{"formula": "Cd3S2Se", "sg": "Immm", "case": "at 0.5 GPa", "xc": "PBEsol", "remark": "without LO-TO splitting", "ω_max(Γ) [cm⁻¹]": 239}
{"formula": "CuSi", "sg": "Pm-3m", "xc": "PBEsol", "near-Fermi-level density of states (DOS, window half-width ≈ 0.2 eV) [states/eV per atom]": 0.393, "average Fermi velocity [10⁵ m/s]": 11.93}
{"formula": "Zn₄SSe₂Te", "sg": "P3m1", "xc": "mTASK", "harmonic average of the effective mass of holes over crystal directions [m0]": 0.347}
{"formula": "NiRhAl₂", "sg": "P3m1", "xc": "OFR2", "ΔHf [eV atom⁻¹]": -0.3}
{"formula": "BeZn₂Te₃", "sg": "P3m1", "case": "under 1 GPa pressure", "xc": "PBEsol", "lowest optical phonon frequency at Γ (imaginary shown as negative) [cm⁻¹]": 35.52}
{"formula": "In₂P₂S₂Te₅Se", "sg": "P1", "xc": "DD-RSH-CAM", "computed energy band gap [eV]": 1.5}
{"formula": "As2Sb2S3Se3", "sg": "R3m", "xc": "r2SCAN", "me* [m0]": 0.29}
{"formula": "β-cristobalite-type GeO₂", "sg": "I-42d", "case": "+3% (001) biaxial strain", "xc": "r2SCAN", "remark": "without LO-TO splitting", "ω_max(Γ) [cm⁻¹]": 936, "observed": "unstrained GeO2 (rutile-type, P42/mnm): highest zone-centre phonon = 873 cm⁻¹ (300 K, micro-Raman spectroscopy)"}
{"formula": "NbPdPt", "sg": "I4mm", "xc": "r2SCAN", "ΔHf [eV atom⁻¹]": -0.6}
{"formula": "ScSbSe₃", "sg": "P2₁/m", "xc": "r2SCAN+D3(BJ)", "average volume per atom [Å3/atom]": 26}
{"formula": "In₆As₅Sb", "sg": "Pmm2", "xc": "GFN1-xTB (tight binding)", "lowest optical phonon frequency at Γ (imaginary shown as negative) [cm⁻¹]": -29.25}
{"formula": "MgSnO₃", "sg": "C2/m", "xc": "LDA+U", "computed energy band gap [eV]": 2.0, "observed": "MgSnO3 (phase not stated): optical gap = 3.38 eV (film, direct allowed, spray-deposited from 1:1 Mg:Sn solution, annealed at 500 C, Tauc plot)"}
{"formula": "Fr2MoAgCl6", "sg": "Fm-3m", "xc": "optPBE-vdW", "incompressibility [GPa]": 29}
{"formula": "BaCaPtAl", "sg": "R3m", "xc": "PBEsol", "lowest optical phonon frequency at Γ (imaginary shown as negative) [cm⁻¹]": 54.10, "ρph(300 K) in the ab plane [uOhm cm]": 56.88, "phonon-limited electrical resistivity ρc at 300 K [uOhm cm]": 104.6, "electron-phonon coupling constant λ": 0.617, "mean free path le of conduction electrons at 300 K [nm]": 3.263}
{"formula": "zinc blende ZnS", "sg": "F-43m", "case": "-1% [001] uniaxial strain", "xc": "r2SCAN", "lowest optical phonon frequency at Γ (imaginary shown as negative) [cm⁻¹]": 273.3, "mean electronic dielectric constant ε∞": 5.432, "directionally averaged long-wavelength refractive index": 2.331, "linear birefringence (e-ray index minus o-ray index)": -0.011, "observed": "unstrained ZnS (cubic, F-43m): refractive index = 2.3 (at 1060 nm, 298 K); unstrained ZnS (wurtzite, P63mc): size of the birefringence = 0.004 (single crystal, at 1400 nm); unstrained ZnS (zincblende, F-43m): electronic permittivity = 5.07"}
{"formula": "InGa₂Al₃Sb₆", "sg": "Pmm2", "xc": "r2SCAN", "remark": "doubtful", "me* [m0]": 0.15}
{"formula": "Ti₄C₂AsSe", "sg": "P-6m2", "xc": "HSE06", "computed energy band gap [eV]": 0.0}
{"formula": "InAuNiSn", "sg": "P3m1", "xc": "PBEsol", "C13 [GPa]": 82.68, "C33 [GPa]": 195.0, "C44 [GPa]": 52.34, "unscreened plasma energy averaged over polarisation directions [eV]": 6.947, "Drude plasma frequency for light polarized in the basal plane [eV]": 7.724, "Drude plasma energy ħω_p along the c axis [eV]": 5.046}
{"formula": "SiO₂", "sg": "P2₁/c", "case": "+1.5% (100) biaxial strain", "xc": "r2SCAN", "computed minimum direct band gap [eV]": 6.265, "observed": "unstrained SiO2 (P42/mnm): optical gap = 8.75 eV (single crystal, 290 K, optical absorption threshold)"}
{"formula": "B₄NP₂As", "sg": "Pm", "xc": "r2SCAN", "average distance from the B site to the atoms in its nearest-neighbour shell [Å]": 1.872}
{"formula": "Zr₃Sn", "sg": "Pm-3m", "xc": "PET-MAD-S 1.6 (machine-learned potential)", "average volume per atom [Å3/atom]": 22, "observed": "Zr3Sn (Pm-3n): volume = 22.31 Å³/atom (diffraction)"}
{"formula": "β-Sn", "sg": "I4₁/amd", "case": "+0.8% (100) biaxial strain", "xc": "OFR2", "average volume per atom [Å3/atom]": 27, "observed": "unstrained Sn (I41/amd): volume = 27.05 Å³/atom (diffraction)"}
{"formula": "Zn₂Si", "sg": "Fm-3m", "xc": "LDA", "ΔHf [eV atom⁻¹]": 0.2}
{"formula": "In₆GaAs₃Sb₄", "sg": "Cm", "case": "under 1 GPa pressure", "xc": "vdW-DF", "computed energy band gap [eV]": 0.0}
{"formula": "MgTlP", "sg": "P4/nmm", "xc": "MVS", "computed energy band gap [eV]": 0.0}
{"formula": "Ag₅In", "sg": "P-62m", "xc": "SevenNet-0 (machine-learned potential)", "average volume per atom [Å3/atom]": 19}
{"formula": "Sr₂AuAs", "sg": "R3m", "xc": "PBEsol", "shear modulus (VRH average) [GPa]": 15.17, "isotropic Young's modulus in the Voigt–Reuss–Hill (VRH) scheme [GPa]": 39.37, "energy relative to the Fm-3m phase [meV atom⁻¹]": 134.4, "Poisson's ratio (Voigt–Reuss–Hill average)": 0.298, "vL (polycrystal) [km s⁻¹]": 2.999}
{"formula": "Zr2InAl", "sg": "Cmmm", "xc": "PBEsol", "Poisson's ratio (Voigt–Reuss–Hill average)": 0.285, "vL (polycrystal) [km s⁻¹]": 5.185, "polycrystalline shear wave velocity [km s⁻¹]": 2.842, "Debye temperature ΘD from the average sound velocity [K]": 347.1}
{"formula": "CsSrF₃", "sg": "R3c", "case": "in the CsBaF₃ lattice", "xc": "evGW0@PBEsol", "computed energy band gap [eV]": 9.6}
{"formula": "Zn3TeS2", "sg": "I212121", "case": "+2% biaxial strain in the (001) plane", "xc": "r2SCAN", "remark": "without LO-TO splitting", "ω_max(Γ) [cm⁻¹]": 310}
{"formula": "In₂Al₃As₄Sb", "sg": "R3m", "xc": "PBEsol", "Debye temperature ΘD from the average sound velocity [K]": 289.4}
{"formula": "Ag₂CuAl", "sg": "P4mm", "xc": "PBEsol", "Debye temperature ΘD from the average sound velocity [K]": 282.3}